Computed values

Within r²SCAN, rhombohedral BiAuS₂ in R-3m is found to have a ρ of 6.824 g/cm³, a ⟨d_NN⟩ of 2.410 Å, a lattice parameter a of 4.219 Å, a c of 22.26 Å and an Au-site bond length averaged over the 2 nearest neighbours of 2.270 Å.
Within PBE0+SOC, rhombohedral GaBiF₆ in R-3 ((11-20) plane strained biaxially by +1%, remaining dimensions unchanged) (remark: doubtful: the k-points may have missed a band edge, or a crossing of bands) is found to have a calculated band gap of 6.27 eV.
tetragonal Li₂PtCa in P4/mmm was studied in r²SCAN, where its average volume per atom equals 19.4 Å3/atom.
Within r²SCAN, tetragonal Mo₇W in I4/mmm is found to have a ρ of 11.32 g/cm³, a ⟨d_NN⟩ of 2.729 Å, a lattice parameter a of 4.464 Å, a c of 12.59 Å and a W-site bond length averaged over the 8 nearest neighbours of 2.732 Å.
cubic In₃HfN₄ in Pm-3m ((110) plane strained biaxially by +1.6%, remaining dimensions unchanged) was studied in HSE06, where its calculated band gap equals 0.00 eV.
SrInClBr2 in P21/m was studied in LDA (remark: doubtful), where its harmonic mean of the directional hole effective masses equals 5.001 m₀.
Within HSE06, monoclinic Bi₄Au₃AgSr₄ in Cm (remark: doubtful: it includes the strain energy of another functional's geometry) is found to have a formation energy from the elements of -0.79 eV/atom.
Within SG4, tetragonal InZn₂MgCa in I-4m2 (using the CaMgZn₂Al cell parameters) is found to have a calculated band gap of 0.00 eV.
cubic InMn₄Nb in F-43m was studied in LDA+SOC, where its magnetic moment per atom equals 1.09 μ_B/atom.
Zn2SeTe in Pmc21 was studied in Stillinger-Weber (force field), where its average volume per atom equals 25.6 Å3/atom.
Within PBEsol, Ag2CdSe4 in I41/a (at 6 GPa) (remark: doubtful: the gap is so narrow that the bands may be crossed or inverted) is found to have a calculated band gap of 0.09 eV.
Within r²SCAN, hexagonal Cu₃Mo in P6₃/mmc is found to have an average volume per atom of 12.6 Å3/atom.
Within PBEsol+DMFT, BaAg2NbS4 in I222 is found to have a maximum dynamically screened moment of a d shell in the paramagnetic state of 0.773 Bohr magnetons, a maximum equal-time d-shell moment of 1.730 Bohr magnetons and a quasiparticle mass enhancement factor m*/m_b of 1.602.
Within LDA, hexagonal dimagnesium silicide in P6₃/mmc is found to have a formation energy from the elements of 0.23 eV/atom. Experimentally, Mg2Si (Fm-3m) has a formation enthalpy of -67 kJ/mol.
Within r²SCAN, Ba2ZrSnO6 in Fm-3m (remark: doubtful: two programs disagree under PBEsol) is found to have a lowest zone-center optical phonon frequency (negative if imaginary) of 82.47 cm^-1.
Within r²SCAN, InAl3N3As in R3m (+1.5% biaxial strain in the (0001) plane) is found to have an average volume per atom of 14.6 Å3/atom.